DFT results

formula	space group	system	functional	remark	result	experimental value
MnB2	P6/mmm	-1.6% biaxial strain in the (0001) plane	GGA-PBE	-	magnetic moment 0.0 μB/atom	unstrained MnB2 (AlB2 type, P6/mmm): saturation moment per atom = 0.0833 μB (bulk magnetic measurements)
monoclinic InAlSb2	Cm, no. 8	(010) biaxial strain, ε = -1.5%	HSE06@PBE	-	computed minimum vertical band gap 0.999 eV	-
K2ReCl3Br3	R3m	+4.5% shear strain between [0001] and [1-100]	HSE06@PBE	-	maximum atom-resolved spin moment 2.204 μ_B	-
SrScGa8	C2/m	-	GGA-PBEsol	-	E_form -0.3 eV per atom	-
trigonal WMoSSe3	P3m1, no. 156	-	GFN1-xTB (tight binding)	-	mean atomic volume 19 Å³/atom	-
monoclinic TaNbC2	Cm, no. 8	-4.5% uniaxial deformation along [100]	GGA-PBE	-	longest C–X distance (X = first-shell neighbor) 2.250 Å; average lateral strain 1.244 %	-
rhombohedral Hf2Zr2CN3	R-3m, no. 166	(0001) biaxial strain, ε = +1.5%	GGA-PBE	-	mean atomic volume 12 Å³/atom	-
orthorhombic ScNbH2	Pmmm, no. 47	-	PET-MAD-S 1.6 (machine-learned potential)	without LO-TO splitting	top zone-centre optical mode 1485 cm^-1	-
orthorhombic YScSb4	Amm2, no. 38	(100) in-plane biaxial strain of -3.6%, no out-of-plane cell relaxation	GGA-PBE	-	average nearest-neighbour interatomic distance 3.058 Å; shortest Sc–neighbor distance in the first coordination shell 3.067 Å; longest Sc–X distance (X = first-shell neighbor) 3.161 Å	-
BiSbTe3	-	nanosheet	LDA	without LO-TO splitting	top zone-centre optical mode 178 cm^-1	-
zinc-blende InSb	F-43m, no. 216	(111) biaxial strain, ε = -2%	GGA-PBEsol	-	mean atomic volume 34 Å³/atom	unstrained InSb (F-43m): volume = 33.85 Å³/atom (diffraction)
trigonal CdAs2O6	P-31m, no. 162	(0001) biaxial strain, ε = +1.5%	PET-MAD-S 1.6+D3(BJ) (machine-learned potential)	-	ΔE vs. the undeformed cell 6.509 meV/atom; avg. in-plane stress (+ = tension) 6.231 GPa	-
hexagonal Ti3C2	P6_3/mmc, no. 194	at 8 GPa	GGA-PBE	doubtful	DOS within ~0.2 eV of EF 0.291 states/eV per atom	-
tetragonal Sr2TiBiO6	P4/mmm, no. 123	-	LDA	-	bulk modulus K 161 GPa	-
Y2SiGeO7	Cm	-	GGA-PBEsol	-	mass density 4.376 g/cm^3; average nearest-neighbour interatomic distance 1.783 Å; lattice parameter a 6.912 Å; b-axis length 9.043 Å; cell length c 4.846 Å; ∠(a, c) of the conventional cell 102.0 deg	-
monoclinic HfTiGe2Si2	C2, no. 5	+0.8% uniaxial deformation along [001]	r²SCAN	-	computed band gap 0.0 eV	-
orthorhombic MnFe2Pt2Co7	Pmm2, no. 25	+3% [100]/[010] shear strain	GGA-PBE	-	magnetic moment 1.8 μB/atom	-
PbI2	-	nanosheet	PW91	-	CBM effective mass 0.29 m0	-
NiAs-type ScTe	P63/mmc	+2% biaxial strain in the (0001) plane	GGA-PBEsol	-	mean atomic volume 25 Å³/atom	-
trigonal TiSiC2	P3m1, no. 156	-	GGA-PBE	doubtful	CBM effective mass 0.31 m0	-
trigonal WMoTe4	P-3m1, no. 164	-	rev-vdW-DF2	-	lattice parameter a 3.535 Å; cell length c 28.18 Å; mass density 8.607 g/cm^3; average nearest-neighbour interatomic distance 2.734 Å	-
MnCl2	P-3m1	-	rVV10	not the ground state	isotropic shear modulus μ (Hill approximation) 12.29 GPa; Hill Young's modulus EH 31.85 GPa; second-order elastic constant C11 65.70 GPa; second-order elastic constant C12 24.18 GPa; second-order elastic constant C13 12.46 GPa; second-order elastic constant C33 28.85 GPa	-
HoOs2Pb2	I4/mmm	-	GGA-PBEsol	-	DOS within ~0.2 eV of EF 1.970 states/eV per atom; spin polarization ratio near the Fermi energy -54.72 %; maximum atom-resolved spin moment 3.514 μ_B	-
trigonal HfO2	P3_121, no. 152	-	GGA-PBEsol	doubtful	mean atomic volume 24 Å³/atom	HfO2 (P21/c): volume = 11.53 Å³/atom (diffraction)